Simulation summary

MS-B86bl gives W4ZrHf in F-43m a calculated bandgap energy of 0.00 eV.
HISS predicts that wolframite-type magnesium molybdate(001) surface (film thickness 4.9 Å) has a calculated bandgap energy of 6.18 eV. In the lab, bulk MgMoO4 (C2/m) shows a band gap of 4.97 eV (single crystal, optical absorption edge).
HSE gives the (101) surface of NbIr in P4/mmm (9.1 Å film) a calculated bandgap energy of 0.00 eV. Experiment gives bulk NbIr (phase not stated) a band gap of 0 eV (a metal, no gap).
GGA-PBEsol gives AlY2N3 in C2/m a calculated bandgap energy of 0.48 eV.
HSE predicts that the (100) surface of ScTaO4 in Pmn21 (5.9 Å film) has a calculated bandgap energy of 5.81 eV.
r²SCAN predicts that In2RhMg5 in Amm2 has a calculated bandgap energy of 0.00 eV.
BEEF-vdW gives AlFeCu2O4(11-20) surface in P-3m1 (film thickness 7.0 Å) (remark: doubtful: the gap is so narrow that the bands may be crossed or inverted) a calculated bandgap energy of 0.14 eV.
r2SCAN+D3(BJ)-ATM predicts that the (001) surface of Ti6CN2 in P42/mnm (4.6 Å film) has a calculated bandgap energy of 0.00 eV.
GW (G0W0 from HSE06) gives Ag4Hg2SeSI4 in Cm a calculated bandgap energy of 2.79 eV.
r²SCAN gives NiMgSi(100) surface in P4/nmm (film thickness 7.7 Å) a calculated bandgap energy of 0.00 eV.
HSE gives ZrScP2(110) surface in P4/mmm (film thickness 7.9 Å) a calculated bandgap energy of 0.00 eV.
HSE12 gives AlNb4B(101) surface in P4/mcc (film thickness 5.8 Å) a calculated bandgap energy of 0.00 eV.
r²SCAN gives a (110) film of FrTlCl3 (about 8 Å thick) a calculated bandgap energy of 2.34 eV.
DFT-LDA gives a (10-10) film of Zr3O (~8 Å thick) a calculated bandgap energy of 0.00 eV.
HSE predicts that Mg6Ba6AsP5H6 in P31m has a calculated bandgap energy of 2.58 eV.
optPBE-vdW gives Zr2Ni2Ag in P4/mbm a calculated bandgap energy of 0.00 eV.
GGA-PBEsol gives the (100) surface of NbNiSi2 in P4/nmm (3.5 Å film) a calculated bandgap energy of 0.00 eV.
r2SCAN+SOC predicts that Al5TaTi4(110) surface in P4/mmm (film thickness 7.9 Å) has a calculated bandgap energy of 0.00 eV.
HSE predicts that Ba2LiAgCu2As4 in P-4m2 has a calculated bandgap energy of 0.00 eV.
HSE gives MgRb2CsBr5 in Immm a calculated bandgap energy of 4.93 eV.
HSE12s gives FeAs4 in C2/m a calculated bandgap energy of 0.57 eV.
DFT-LDA predicts that Sb2CrS6 in C2/m has a calculated bandgap energy of 0.00 eV.
N12 predicts that the (100) surface of MgHg2S3 in Cmc21 (6.1 Å film) has a calculated bandgap energy of 2.20 eV.
HSE06+D3(BJ) predicts that vanadium disulfide in R3m (remark: doubtful) has a calculated bandgap energy of 0.40 eV.